Computed values

A 2D form of Sb2Te3 (R-3m) (1L) was studied in HSE06+D3(BJ), where its conduction band minimum below the vacuum level equals 4.1 eV. The (010) surface of InGaAl2S6 (Cm) (7.4 Å film) was studied in GGA-PBEsol, where its conduction band minimum below the vacuum level equals 4.7 eV. The (110) surface plane of Na3Cu2F5 (I4/mmm) (thickness t = 7.1 Å) was studied in PBE+U+D3(BJ), where its conduction band minimum below the vacuum level equals 2.4 eV. Within GGA-PBEsol, the (11-20) surface plane of LiGaSe2 (R3m) (thickness t = 16.2 Å) is found to have a conduction band minimum below the vacuum level of 4.9 eV. Within r²SCAN, the (010) surface of brookite TiO2 (Pbca) (9.2 Å film) is found to have a conduction band minimum below the vacuum level of 5.3 eV. Measurements on TiO2 (phase not stated) find an electron affinity of 4.1 eV. A 2D form of orthorhombic GeSe (3-layer slab) was studied in GGA-PBEsol, where its conduction band minimum below the vacuum level equals 3.7 eV. In experiments on GeSe (Pnma), the electron affinity is 4.27 eV (ionisation energy less the band gap). Within GGA-PBE, the (11-20) surface plane of Si3CGe2 (P3m1) (thickness t = 3.6 Å) is found to have a conduction band minimum below the vacuum level of 4.2 eV. The (001) surface plane of Mg2ZnO3 (Immm) (thickness t = 18.1 Å) was studied in GGA-PBEsol, where its conduction band minimum below the vacuum level equals 3.0 eV. The (11-20) surface of TlYS2 (R-3m) (7.9 Å film) was studied in vdW-DF-C09, where its conduction band minimum below the vacuum level equals 2.8 eV. The (100) surface of AlGaN2 (Pca21) (13.7 Å film) was studied in GGA-PBE, where its conduction band minimum below the vacuum level equals 3.5 eV. Within GGA-PBEsol, the (11-20) surface of GeS (R3m) (5.6 Å film) is found to have a conduction band minimum below the vacuum level of 4.1 eV. In the lab, GeS (Pnma) shows an electron affinity of 4.11 eV (photoemission ionisation energy minus band gap). Within DFT-LDA, a (10-10) film of AlAs (about 14 Å thick, with Sb for the outermost As) is found to have a conduction band minimum below the vacuum level of 4.0 eV.